First-principles data

DFT (r2SCAN) run on Tb5O4F7 (Aem2), (131) surface finished: surface energy γ = 1.13 J m⁻²
hybrid DFT (HSE06) run on Lu₃Cu₃Sb₄ (I-43d, #220) finished: calculated band-gap energy = 0.74 eV
r2SCAN+U run on SrCrO₂ (P4/mmm, #123) finished: E_form = -2.53 eV/atom
r2SCAN+rVV10 run on AlTi₁₄NbN₁₆Br₁₅Cl (P4mm, #99) finished: magnetization M = 0.00 μB per atom
AMSET without the carriers' screening of phonons (r2SCAN's bands fitted to HSE06's, with spin-orbit coupling) run on PaCoPb (F-43m, #216), temperature: 900, bands: hse06, carriers: holes, doping: 19 finished: AMSET hole drift mobility at T = 900 K = 36 cm²/(V s), hole mobility μh at 900 K along the second-highest-mobility axis (AMSET) = 36 cm²/(V s), fraction of hole scattering due to polar phonons in the pure crystal at 900 K = 88 %, inverse hole lifetime due to polar phonons in the impurity-free crystal at 900 K = 64.6 per ps, AMSET carrier mobility at a p-type doping level of 10¹⁹ cm⁻³ and T = 900 K = 35 cm²/(V s), σ (p = 10¹⁹ cm⁻³, 900 K, AMSET) = 107 S/cm
DFT (r2SCAN) run on Ni5ZnAl3Ge (R3m), spin-orbit: if heavy finished: r2SCAN square-wire resistivity ρ (w = 8 nm, T = 300 K, any SOC correction included) = 18.8 micro-ohm cm
r2SCAN+U run on Rb₄Cu₂HgO₄ (C2/m, #12) finished: Debye-averaged speed of sound = 1.67 km/s, maximum sound velocity over all directions = 3.50 km/s, minimum sound velocity over all directions = 1.20 km/s, characteristic acoustic impedance of the polycrystalline material = 14.4 MRayl, Cahill minimum thermal conductivity κ_min at 300 K = 0.40 W/mK
r2SCAN+rVV10 run on Ru₃In₂Sb₅ (110) surface (I-43m, #217) finished: surface energy γ = 1.33 J m⁻²
TASK run on Mg₂CdAs₂ (P-3m1, #164) finished: calculated Eg^dir − Eg (TASK) = 0.58 eV
DFT (r2SCAN) run on W3Si2 (I4/mmm) finished: magnetization M = 0.00 μB per atom
vdW-DF-cx run on KGaTe₂ (C2/c, #15) finished: calculated density = 4.30 g/cm^3, energy above the convex hull of competing phases = 24 meV per atom
r2SCAN+rVV10 run on InGa₂N₃ (Cc, #9) finished: volume = 12.6 Å³/atom
r2SCAN+D3 run on PtRhTe₃ (P6₃mc, #186) finished: volume = 22.7 Å³/atom
hybrid DFT (HSE06) run on K₂TlAsTe₃ (P2₁3, #198) finished: calculated direct gap Eg^dir = 1.67 eV
DFT (r2SCAN) run on Ag₄ZnAl₃ (P-6m2, #187) finished: E_form = -0.01 eV/atom
r2SCAN, from the optical spectrum run on Hg₂TeF₅ (Cm, #8), wavelength: 633, thickness: 10 finished: free-carrier plasma frequency ωp = 1.94 eV
hybrid DFT (HSE06) run on ordered In₀.₂₅Al₀.₇₅P (Pmn2₁, #31) finished: magnetization M = 0.00 μB per atom
DFT (r2SCAN) run on ScTi₂B₆ (10-12) surface (R-3m, #166) finished: surface energy γ = 3.29 J m⁻²
hybrid DFT (HSE06) run on KNiF5 (P212121) finished: calculated direct gap Eg^dir = 3.40 eV
DFT (r2SCAN) run on chalcopyrite AgGaTe₂ finished: calculated band-gap energy = 0.74 eV [observed: band gap = 1.31 eV (chalcopyrite, 300 K, direct)]
hybrid DFT (HSE06) run on Cu₂In₂TeS₃ (C2, #5) finished: calculated band-gap energy = 1.07 eV
r2SCAN+rVV10 run on BaLaZrTiN4 (P4mm) finished: magnetization M = 0.00 μB per atom
G0W0@r2SCAN run on Mg2ScAsSe2 (P3m1) finished: calculated target G0W0 bandgap for the scissors-shifted spectrum = 1.83 eV, calculated Eg (G0W0) = 1.83 eV
r2SCAN+rVV10 run on BiSbAs₂ (P3m1, #156) finished: magnetization M = 0.00 μB per atom
r2SCAN+rVV10 run on GaBi (P4/nmm, #129) finished: magnetization M = 0.00 μB per atom
DFT (r2SCAN) run on Nd2Ti2O7 (P21) finished: calculated density = 6.04 g/cm^3, energy above the convex hull of competing phases = -31 meV per atom [observed: Nd2Ti2O7 (P21/m): density = 5850 kg/m³]
r2SCAN+rVV10 run on Zr3Se4 (Cmmm) finished: magnetization M = 0.00 μB per atom
DFT (r2SCAN) run on LiCo₂Si (Fm-3m, #225), spin-orbit: if heavy finished: r2SCAN square-wire resistivity ρ (w = 8 nm, T = 300 K, any SOC correction included) = 12.9 micro-ohm cm
r2SCAN+U run on FeGaAl₂O₆ (R3, #146) finished: volume = 9.2 Å³/atom
r2SCAN, from the Fermi surface run on CaY₂Te₈Se₂ (P-4m2, #115) finished: ⟨ħω_p⟩ = 7.11 eV
hybrid DFT (HSE06) run on Zn₂BeO₃ (Imm2, #44) finished: calculated direct gap Eg^dir = 3.57 eV, calculated density = 5.22 g/cm^3, energy above the convex hull of competing phases = 76 meV per atom
DFT (r2SCAN) run on Li₄RhH₅ (I4/m, #87) finished: volume = 7.9 Å³/atom [observed: Li4RhH5 (Cmcm): volume = 7.78 Å³/atom (diffraction)]